When S-site Br in Ag2Al2STe3 (space group C2) (1 in 4) is calculated with DFT-r2SCAN, the computed widest gap near the Fermi level is 1.525 eV and the computed gap between filled and empty levels is 0.000 eV. We ran PET-OMAD-S (machine-learned potential) on the (110) surface of Hg2SSe (space group I-42d) (6.4 Å film) and found that its surface energy is 0.23 J/m2. When the (100) surface of BeCd3S4 (space group I-42m) (14.0 Å film) is calculated with DFT (LDA), the electron affinity is 5.62 eV. When the (10-10) surface of MgCuSb (space group P63mc) (3.7 Å film) is calculated with DFT-r2SCAN, the mean distance to the nearest neighbour is 2.587 Å, the distance between the film's outermost nuclei is 3.446 Å and the shortest distance between two atoms is 2.488 Å. We ran DFT-HSE06 on Pb-site Tl (site 2 of 2) in Cs3RbCd2Pb2 (space group Pm) (1 in 8) and found that its computed widest gap near the Fermi level is 0.371 eV, its computed gap between filled and empty levels is 0.371 eV, its net spin moment of the cell is 1 μB and its largest spin moment on one atom is 0.128 μB. We ran PET-OMat-S (machine-learned potential) on a neutral Zn monovacancy in RhNiZn2 (space group Fm-3m) (32-atom cell, from the pure elements) and found that its formation energy is 2.39 eV. We ran DFT-r2SCAN on the (100) surface of LaRuIrP2 (space group P4/nmm) (6.3 Å film) and found that its surface energy is 1.53 J/m2. We ran DFT-PBEsol on YBi5Sc2O12 (space group P1) and found that its onset of strong absorption (10 per μm) is 2.986 eV, its reflectance at 589 nm is 22.03 %, its refractive index at 589 nm is 2.769, its extinction coefficient at 589 nm is 0.000, its refractive index at 193 nm is 2.037 and its extinction coefficient at 193 nm is 1.906. When Nb substituting for U in UNi2 (space group P63/mmc) (1 in 12) is calculated with DFT-PBEsol, the lattice constant a is 4.831 Å, the lattice constant c is 8.094 Å, the mean distance from the doped site to its 16 nearest neighbours is 2.877 Å and the change in volume per atom is -0.782 %. When a neutral F monovacancy (site 2 of 3) in Rb4KF5 (space group Immm) (30-atom cell, from the pure elements) is calculated with DFT-HSE06 (remark: doubtful: it includes the strain energy of another functional's geometry), the formation energy is 6.34 eV. When the (0001) surface of Ti6Al2O (space group P-3m1) (9.3 Å film) is calculated with DFT-r2SCAN, the work function is 4.51 eV. When Ba2Au5Ga (space group I4mm) is calculated with MACE-MPA-0 (machine-learned potential) (remark: without LO-TO splitting), the highest zone-center phonon frequency is 151 cm-1. We ran rVV10 on Hf2TaSn2Se10 (space group C2/m) and found that its density of states within about 0.4 eV of the Fermi level is 0.280 states/eV per atom. We ran DFT-PBEsol on In4GaP3As2 (space group Imm2) (remark: without LO-TO splitting) and found that its highest zone-center phonon frequency is 343 cm-1. We ran DFT-r2SCAN on neutral Pb on the Sn site in Pb3SnSe3Te (space group Amm2) (32-atom cell, from the pure elements) and found that its formation energy is -0.53 eV. When a neutral Ni monovacancy in Zr4NiCu (space group I422) (24-atom cell) is calculated with DFT-r2SCAN, the mean outward shift of the defect site's first shell of neighbours is 0.017 Å and the largest shift of a host atom is 0.058 Å. We ran DFT-HSE06 on Br-site Se (site 1 of 4) in molybdenum tribromide (space group Pmmn) (1 in 24) and found that its computed widest gap near the Fermi level is 1.680 eV, its computed gap between filled and empty levels is 1.680 eV, its net spin moment of the cell is 1 μB and its largest spin moment on one atom is 2.287 μB. We ran DFT-HSE06 on Ca2AuO2Br (space group R-3m) and found that its formation energy is -2.12 eV/atom. We ran r2SCAN+rVV10 on a neutral C-on-Cl antisite in a sheet of CoC4N2H4Cl2 (26-atom cell, from the pure elements) (remark: doubtful: the reference from which the result counts may be unsound) and found that its formation energy is 4.90 eV. We ran DFT-r2SCAN on LiC2HO2 (space group P-1) and found that its lattice constant a is 3.329 Å, its lattice constant b is 4.930 Å and its lattice constant c is 7.443 Å. As measured, LiC2HO2 (P-1) has a = 3.339, b = 4.93, c = 7.474 Å (120 K, X-ray diffraction, on the paper's own axes). We ran MACE-MPA-0 (machine-learned potential) on InSnAu4Sb2Bi4 (space group Pm) and found that its transverse speed of sound in a polycrystal is 0.723 km/s and its elastic Debye temperature is 80.86 K. We ran AM05 on Cu-site Zn (4-fold site) in Ca2MgCu3As4 (space group P-4m2) (1 in 12) (remark: doubtful: it includes the strain energy of another functional's geometry) and found that its substitution energy is 0.20 eV. When neutral Ag on the Pt site in MgPtPdAg (space group Pmmm) (32-atom cell, from the pure elements) is calculated with DFT-r2SCAN, the formation energy is 0.41 eV. When AgSi2As3 (space group Cc) is calculated with SG4 (remark: doubtful: it includes the strain energy of another functional's geometry), the formation energy is 0.06 eV/atom.